r2SCAN run on rhombohedral MgHgS₂ [R-3m, No. 166] finished: formation energy = -0.89 eV per atom
r2SCAN+rVV10 run on Li12Cu10Te11 [C2] finished: bulk modulus = 56 GPa
HSE06 run on monoclinic Sc₇VO₁₂ [C2/c, No. 15] finished: computed least direct gap = 3.60 eV, density = 3.97 g/cm³, energy above competing phases = 7 meV/atom
r2SCAN run on hexagonal Y₂Ni₁₇ [P6₃/mmc, No. 194] finished: magnetic moment = 0.48 μB per atom; vs experimental value: saturation moment per atom 0.242 μB (magnetic measurement)
r2SCAN+rVV10 run on orthorhombic CsNaLiSb [Pmn2₁, No. 31] finished: bulk modulus = 14 GPa
r2SCAN run on tetragonal MgMo₅Zn₄Ga₁₀ [I4/m, No. 87] finished: formation energy = -0.15 eV per atom
r2SCAN run on monoclinic Hf₆C₅ [C2/m, No. 12], spin-restricted finished: volume = 13.7 Å³ per atom
HSEsol run on tetragonal gallium(III) arsenate [I-4, No. 82] finished: computed band gap = 5.80 eV
r2SCAN+U run on monoclinic Ca₁₄Ti₁₃H₂O₃₉ [Pm, No. 6] finished: formation energy = -3.30 eV per atom
r2SCAN run on orthorhombic MgRhGa₂ (111) [Cmcm, No. 63] finished: work function = 4.12 eV
r2SCAN+rVV10 run on rhombohedral CdSnF₆ [R-3, No. 148] finished: volume = 14.2 Å³ per atom; vs experimental value: volume 15.06 Å³/atom (diffraction)
r2SCAN run on LiCa2Mg2AlN4 [C2/m] finished: volume = 12.2 Å³ per atom
r2SCAN run on tetragonal BaRhPdInPb (113) [P4/nmm, No. 129] finished: surface energy = 0.84 J/m²
r2SCAN+U run on monoclinic FeSbO₃ [P2₁/c, No. 14] finished: volume = 13.2 Å³ per atom
r2SCAN run on Li2Ba2CdTe2SeF2 [Imm2] finished: computed least direct gap = 2.39 eV
r2SCAN run on monoclinic PbAl₄O₇ [C2/c, No. 15] finished: bulk modulus = 117 GPa
the study of adsorption in HSE06+D4 (starting from r2SCAN's structures) run on α-La₂W₂O₉ (100) finished: adsorption energy of OH by HSE06+D4 = 2.35 eV
r2SCAN run on triclinic Ba₂HfS₅ [P-1, No. 2] finished: magnetic moment = 0.00 μB per atom
r2SCAN+rVV10 run on CuAu2NbSe4 [P-42m], (100) surface finished: surface energy = 0.49 J/m²
r2SCAN run on tetragonal Ni₂RhPt [P4/mmm, No. 123] finished: shear modulus = 98 GPa, Young's modulus = 257 GPa
r2SCAN run on monoclinic Sc₂Ti₆C₇ [C2/m, No. 12] (remark: the magnetic order is undecided) finished: magnetic moment = 0.06 μB per atom
r2SCAN run on tetragonal La₂ScRh₄Al [I4/mmm, No. 139] finished: shear modulus = 20 GPa, Young's modulus = 57 GPa
r2SCAN run on triclinic aluminum orthovanadate [P-1, No. 2] finished: density = 3.33 g/cm³, energy above competing phases = -34 meV/atom, cohesive energy = 6.13 eV/atom
HSE06 run on monoclinic Y₁₁HfGe₆Se₆ [C2, No. 5] finished: formation energy = -1.54 eV per atom
r2SCAN run on monoclinic Ge₅TeSe₄ [C2/m, No. 12] finished: shear modulus = 44 GPa, Young's modulus = 103 GPa
r2SCAN run on tetragonal BeZnGe₂As₄ [I-4, No. 82] finished: volume = 21.1 Å³ per atom
r2SCAN run on trigonal FeNiGa [P-3m1, No. 164] finished: density = 8.58 g/cm³, energy above competing phases = 68 meV/atom, cohesive energy = 4.26 eV/atom, states at Fermi level = 0.37 per eV per atom
r2SCAN run on γ-magnesium orthogermanate (100) finished: ionization energy = 7.69 eV
r2SCAN run on cubic CaNi₅ [F-43m, No. 216] finished: formation energy = 0.08 eV per atom
r2SCAN run on Mn2RuAg [P4/mmm] finished: magnetic moment = 0.00 μB per atom
derived from HSE06, and from the study of doping limits (r2SCAN+rVV10, against HSE06's band edges) run on CuAsO2 [Pbcm] finished: span between the two doping limits = 1.01 eV
r2SCAN run on cubic TaGe (111) [P2₁3, No. 198] finished: surface energy = 2.11 J/m²